Q: What does HSE06 give for TaPt2Pd [Pmmn]?
A: The density of states within about 0.2 eV of the Fermi level is 0.313 states/eV per atom.

Task: estimate the HSE06 result for the (11-20) rhombohedral Ru2RhCoAl4 surface [R3m] (8.3 Å film).
Answer: density of states within about 0.2 eV of the Fermi level 0.294 states/eV per atom

Q: What does HSE06 give for the (1 1 0) tetragonal Ni3Cu surface [P4/mmm] (7.0 Å film) (remark: doubtful: the run may have ended in a false, metastable or unconverged electronic or spin state)?
A: The density of states within about 0.2 eV of the Fermi level is 0.158 states/eV per atom, the spin polarisation near the Fermi level is 26.04 % and the largest spin moment on one atom is 0.997 μB.

Task: estimate the LDA result for the (11-20) hexagonal CrN surface [P63/mmc] (6.6 Å film).
Answer: density of states within about 0.2 eV of the Fermi level 0.855 states/eV per atom, spin polarisation near the Fermi level -3.78 % and largest spin moment on one atom 0.672 μB

Q: What does HSE06 give for L10 FeNi [P4/mmm]?
A: The density of states within about 0.2 eV of the Fermi level is 0.397 states/eV per atom, the spin polarisation near the Fermi level is -51.78 % and the largest spin moment on one atom is 3.035 μB.
Measurements on FeNi (alloy, Fm-3m) find an ordered moment of 2.6 μB (for Fe, neutron diffuse scattering).

Q: What does PBEsol give for the (1 0 0) tetragonal Ag8Ge surface [I4/mmm] (4.3 Å film) (remark: doubtful)?
A: The density of states within about 0.2 eV of the Fermi level is 0.413 states/eV per atom.

Task: estimate the PBEsol result for the (1 0 1) tetragonal RhPd4Zn5 surface [P4/mmm] (8.9 Å film).
Answer: density of states within about 0.2 eV of the Fermi level 0.367 states/eV per atom

Q: What does PBEsol give for the (1 1 0) cubic Mn2As surface [F-43m] (5.8 Å film) (remark: doubtful)?
A: The density of states within about 0.2 eV of the Fermi level is 0.740 states/eV per atom, the spin polarisation near the Fermi level is 24.33 % and the largest spin moment on one atom is 2.951 μB.

Q: What does HSE06 give for the (0 0 1) tetragonal Sc2TaNbGe2 surface [P-4m2] (7.4 Å film) (remark: doubtful)?
A: The density of states within about 0.2 eV of the Fermi level is 0.561 states/eV per atom.

Task: estimate the r²SCAN result for the (10-10) surface of Fe2Co [P-3m1] (6.9 Å film).
Answer: density of states within about 0.2 eV of the Fermi level 0.493 states/eV per atom, spin polarisation near the Fermi level -46.07 % and largest spin moment on one atom 3.114 μB

Task: estimate the PBEsol result for the (0 1 0) orthorhombic WRuCu2Al6 surface [Amm2] (8.5 Å film).
Answer: density of states within about 0.2 eV of the Fermi level 0.474 states/eV per atom

Task: estimate the HSE06 result for the (1 1 0) tetragonal WCr4 surface [I4/m] (9.2 Å film).
Answer: density of states within about 0.2 eV of the Fermi level 0.522 states/eV per atom